Calculated properties

| compound | space group | functional | mean electronic relative permittivity | long-wavelength refractive index (mean over directions) | observed |
|---|---|---|---|---|---|
| orthorhombic ordered PbZr0.5Ti0.5O3 | Amm2 | PBEsol | 6.511 | 2.552 | PbZr0.5Ti0.5O3 (alloy, P4mm): refractive index = 2.54 (film, ellipsometry at 633 nm); PbZr0.5Ti0.5O3 (perovskite, P4mm): electronic permittivity = 5.64 (film, spectroscopic ellipsometry) |